[WC] Ca2AsCl in R-3m: hole eff. mass (directional harmonic avg.) = 0.566 m₀
[PBE+D3(BJ)] B2 LuAu, biaxially strained by -1.5% in the (001) plane (remark: doubtful): energy relative to the unstrained structure = 5.160 meV atom⁻¹
[r2SCAN] AlB2-type TiB2 in P6/mmm: D(E) averaged from about 0.2 eV below to about 0.2 eV above E_F = 0.129 states/eV per atom, direction-averaged ω_p = 3.700 eV, unscreened plasma energy in the basal plane = 3.790 eV, Drude plasma energy ħω_p along the c axis = 3.515 eV, directionally averaged resistivity–mean free path product = 22.92 10⁻¹⁶ Ω m², bulk resistivity × MFP, basal plane = 21.09 10⁻¹⁶ Ω m²
[RPBE] CaF2 in Fm-3m, at 20 GPa: conduction-band effective mass = 0.57 m₀
[PBEsol] NbGa3 in I4/mmm, lattice parameters set to NbAl3 values: room-temperature resistivity = 25 micro-ohm cm
[PBEsol] bcc Na, at 8 GPa: average volume per atom = 23 Å3/atom [measured: Na (Im-3m) at ambient pressure: volume 39.49 Å³/atom (293 K, diffraction)]
[MACE-MPA-0 (machine-learned potential)] LiAuGe in P63/mmc: softest optical mode frequency at q = 0 (negative if unstable) = 36.23 1/cm
[PBE] NbVC in P3m1: D(E) averaged from about 0.2 eV below to about 0.2 eV above E_F = 0.573 states/eV per atom, average Fermi velocity = 2.327 10⁵ m/s
[MS2] GaBAs2 in P-4m2, biaxially strained by -1.2% in the (001) plane: energy relative to the unstrained structure = 3.248 meV atom⁻¹, mean in-plane normal stress in the tension-positive convention = -2.394 GPa
[PBEsol] ceria (CeO2), +1% [111] uniaxial strain (remark: doubtful): conduction-band effective mass = 3.24 m₀
[HSE06@PBE] rock-salt AgBr: calculated energy band gap = 1.9 eV [measured: band gap 2.7 eV (rock-salt)]
[PBEsol] antifluorite Mg2Sn in Fm-3m: Poisson's ratio from the Hill-averaged bulk and shear moduli = 0.232, polycrystalline longitudinal sound velocity = 4.786 km/s, polycrystalline transverse sound velocity = 2.829 km/s, Debye temperature derived from elastic moduli = 316.8 K [measured: Debye temperature 240 K]